Calculated properties

r2SCAN run on orthorhombic MnSiN2 (space group Pna21), ferromagnetic configuration finished: lattice constant a = 5.287 Å, lattice constant b = 6.516 Å, lattice constant c = 5.083 Å, density = 4.212 g/cm³, mean distance to the nearest neighbour = 1.838 Å [observed: MnSiN2 (Pna21): a = 5.271, b = 6.521, c = 5.071 Å (diffraction, on the paper's own axes); MnSiN2 (β-NaFeO2 type, Pna21): density = 4.22 g/cm³ (directly measured, not X-ray)]
PET-OMAD-S (machine-learned potential) run on tetragonal ordered Ga0.5Al0.5Sb (space group P-4m2) finished: shear modulus (Hill average) = 27.75 GPa, Young's modulus (Hill average) = 69.77 GPa, elastic constant C11 = 90.02 GPa, elastic constant C12 = 17.86 GPa, elastic constant C13 = 35.44 GPa, elastic constant C33 = 73.44 GPa
PBE run on CLYC (Cs2LiYCl6) (remark: doubtful) finished: hole mass (harmonic mean over directions) = 1.703 m_e
MEAM (force field) run on TiN, (001) biaxial strain, ε = +3.6% finished: lowest optical phonon at the zone centre (negative if imaginary) = 357.5 cm⁻¹
PBEsol run on tetragonal BaSrTi2O6 (space group P4/mmm), under uniaxial strain of -1.6% in the [110] direction finished: volume = 12.1 Å³ per atom
PBEsol run on alpha-Ti (space group P63/mmc), +5.4% shear strain between [0001] and [1-100] finished: density of states within about 0.2 eV of the Fermi level = 1.093 states/eV per atom, mean Fermi velocity = 2.645 10⁵ m/s, energy relative to the unstrained cell = 7.097 meV/atom, shear stress = 2.272 GPa
MACE-MPA-0 (machine-learned potential) run on rhombohedral ordered Ge0.125Si0.875 (space group R3) finished: volume = 18.7 Å³ per atom
MACE-MPA-0 (machine-learned potential) run on CeGdCuO4 (space group Cmcm) finished: shear modulus (Hill average) = 57.63 GPa, Young's modulus (Hill average) = 152.8 GPa
r2SCAN run on trigonal CaSnMoO6 (space group P312) finished: volume = 13.3 Å³ per atom
LDA run on cubic MnFe2Si (space group Fm-3m), under uniaxial strain of +1% in the [111] direction finished: density of states within about 0.2 eV of the Fermi level = 0.976 states/eV per atom, mean Fermi velocity = 1.381 10⁵ m/s, spin polarisation near the Fermi level = 97.64 %, largest spin moment on one atom = 2.753 μB
PBEsol run on trigonal CaMg2Sb2 (space group P-3m1) finished: elastic constant C13 = 23.21 GPa, elastic constant C33 = 69.21 GPa, elastic constant C44 = 29.68 GPa, Poisson's ratio (Hill average) = 0.235, longitudinal speed of sound in a polycrystal = 4.475 km/s, transverse speed of sound in a polycrystal = 2.633 km/s [observed: longitudinal speed of sound = 4.33 km/s (polycrystal), transverse speed of sound = 2.716 km/s (polycrystal)]
HSE06@PBE run on BaAl2HfO6 (space group P4/mmm), on the lattice of SrAl2HfO6 finished: theoretical band gap = 3.92 eV
PBEsol run on rhombohedral NbMo3 (space group R-3m), using the WMo3 cell parameters finished: resistivity times mean free path, ρλ (in the basal plane) = 7.825 10⁻¹⁶ Ω m², resistivity times mean free path, ρλ (along c) = 7.186 10⁻¹⁶ Ω m²
PBE run on hexagonal ZrWGe2 (space group P-6m2) finished: volume = 18.8 Å³ per atom
PBE run on monoclinic SnGeSi4N8 (space group Pm), (001) in-plane biaxial strain of -3%, no out-of-plane cell relaxation finished: mean in-plane stress, positive in tension = -12.97 GPa
r2SCAN run on tetragonal Ge3C (space group P-4m2) finished: formation energy = 0.53 eV per atom
PBEsol run on Al finished: density = 2.769 g/cm³, mean distance to the nearest neighbour = 2.839 Å, lattice constant a = 4.015 Å, shortest distance from Al to another atom = 2.839 Å [observed: density = 2.7 g/cm³ (fcc), a = 4.05 Å]
LDA run on monoclinic In6S7 (space group P21/m), using the In6Se7 cell parameters finished: theoretical band gap = 0.51 eV [observed: unstrained In6S7 (P21/m): band gap = 0.64 eV (single crystal, electrical conductivity and Hall coefficient against temperature)]
PBE0 run on rhombohedral PbCdSSe (space group R3m) finished: theoretical band gap = 1.72 eV
PET-OMAD-S (machine-learned potential) run on ZrSi2O6 (space group C2) finished: volume = 15.7 Å³ per atom
r2SCAN run on MnPO3, two-dimensional crystal (remark: not the ground state) finished: ionization potential = 7.03 eV
PBE run on tetragonal CuCo2O3 (space group I4/mmm) (remark: not the ground state) finished: density = 6.446 g/cm³, mean distance to the nearest neighbour = 2.030 Å, lattice constant a = 2.865 Å, lattice constant c = 14.39 Å, mean distance from the Co site to its 6 nearest neighbours = 2.130 Å
r2SCAN run on cubic double perovskite Sr2MnMoO6 (space group Fm-3m) finished: formation energy = -2.66 eV per atom
PBE+D3(BJ) run on monoclinic TaPtSe4 (space group C2/m), P = 3 GPa finished: lattice constant a = 12.69 Å, lattice constant b = 3.576 Å, lattice constant c = 6.158 Å, density = 9.394 g/cm³, mean distance to the nearest neighbour = 2.546 Å, shortest distance from Ta to its first shell of neighbours = 2.562 Å
PBEsol run on tetragonal Sr2YNbO6 (space group P4/mmm) (remark: doubtful: the gap is so narrow that the bands may be inverted) finished: hole mass (harmonic mean over directions) = 0.682 m_e
PBEsol run on tetragonal ordered Ge0.5Si0.5O2 (space group I-4) finished: mean electron effective mass = 0.55 electron masses
PET-MAD-S 1.6 (machine-learned potential) run on tetragonal GeScBiTe4 (space group I-4m2), under uniaxial strain of +1% in the [001] direction finished: volume = 32.4 Å³ per atom
PBE run on Ni-diopside (CaNiSi2O6), under uniaxial strain of +1% in the [001] direction finished: net magnetic moment = 0.20 μB per atom
PBEsol run on InSc2N3 (space group Cmcm) finished: hole mass (harmonic mean over directions) = 0.432 m_e
SevenNet-0 (machine-learned potential) run on FePd (space group Pm-3m) (remark: not the ground state) finished: volume = 14.2 Å³ per atom
PBEsol run on tetragonal In3N2Sb (space group I-4m2) finished: density = 6.602 g/cm³, mean distance to the nearest neighbour = 2.301 Å, lattice constant a = 3.739 Å, lattice constant c = 17.78 Å, mean distance from the N site to its 4 nearest neighbours = 2.199 Å
WC run on monoclinic BaS2 (space group C2/c) finished: shear modulus (Hill average) = 13.74 GPa, Young's modulus (Hill average) = 37.09 GPa, Poisson's ratio (Hill average) = 0.350, longitudinal speed of sound in a polycrystal = 3.910 km/s, transverse speed of sound in a polycrystal = 1.878 km/s, elastic Debye temperature = 205.5 K